DFT results

compound; symmetry; system; experiment; functional; volume [Å³/atom]
ordered Sn2.5Ge0.5C2; R3m; -; -; DFT-LDA; 17.4
CuCo2S4; Fd-3m; at 10 GPa; CuCo2S4 (Fd-3m) at ambient pressure: volume 15.14 Å³/atom (diffraction); DFT-LDA; 13.3
LaBa2Cu3O7; Pmmm; -; -; DFT (PBEsol); 13.5
α-WO3; P4/nmm; -; volume 13.83 Å³/atom (diffraction); DFT-LDA; 13.6
BaFe2HfO6; R3; -2.4% (0001) biaxial strain; -; PET-OMat-S+D3(BJ) (machine-learned potential); 12.2
WTi3S3Se5; Pm; -; -; vdW-DF; 23.0
LiFeP; P4/nmm; -3% uniaxial strain parallel to [001]; -; DFT (PBEsol); 12.7
TaW3N4; P-3m1; -; -; PET-OMat-S (machine-learned potential); 10.5
ZrTiV2Co4Si4; Pm; +2% (001) biaxial strain; -; DFT (PBE); 13.3
CsLiCu2Br6; I-4m2; under an applied pressure of 1.5 GPa; -; PET-OMat-S (machine-learned potential); 27.6
WRu3O8; Pmmm; +0.5% (001) biaxial strain; -; DFT (PBEsol); 10.7
B4PAsSb2; Pm; -; -; DFT (PBE); 15.4
Sn2Re2S7Se; P3m1; -; -; PBE+D3(BJ); 19.9
Pb2HfTiO6; Pmm2; -0.5% (001) biaxial strain; -; DFT (PBEsol); 13.4
Y3BiO4Se2; Amm2; -; -; DFT (PBEsol); 17.4
skutterudite IrSb3; -; -2.4% uniaxial strain parallel to [111]; unstrained IrSb3 (Im-3): volume 24.76 Å³/atom (diffraction); AM05; 24.6
ordered In0.5Al0.5N; Cm; -; -; r2SCAN meta-GGA; 12.8
Ag2F; P-3m1; -; volume 14.56 Å³/atom (diffraction); r²SCAN+rVV10; 14.5
PtPd3CuAl3; P4mm; -1.2% biaxial strain in the (100) plane; -; SevenNet-0 (machine-learned potential); 14.3
GeSi5; Imm2; -; -; DFT (PBEsol); 20.5
ZrGe2SiO8; C2; -1.5% (001) biaxial strain; -; DFT (PBEsol); 16.4
RbHg4As3; P4/mmm; -; -; DFT (PBEsol); 24.2
Ge3Si3N8; R-3m; -; -; SevenNet-l3i5 (machine-learned potential); 9.3
wurtzite ZnTe; P63mc; -; volume 27.59 Å³/atom (diffraction); Stillinger-Weber (force field); 28.4
Zr2CO; Imma; -; -; SevenNet-0 (machine-learned potential); 12.7
Ge2Sc2Te5; P-3m1; +2% biaxial strain in the (0001) plane; -; rev-vdW-DF2; 29.3
CoZnO3; R-3; +1% uniaxial strain along [0001]; -; MACE-MPA-0 (machine-learned potential); 9.7
EuReBC; Pmmn; -; -; PBE+U; 14.4
ordered Ge0.25Si0.75; R3m; under an applied pressure of 1.5 GPa; -; SCAN; 20.3
Hg5S2Se2Te; Imm2; Imm2 order with 29% unlike pairs; -; DFT (PBE); 30.6
BaCaCu2Si2; Pmm2; -; -; PET-MAD-S 1.6 (machine-learned potential); 22.8
Al4N3P; P-43m; -; -; r²SCAN+D3(BJ); 12.5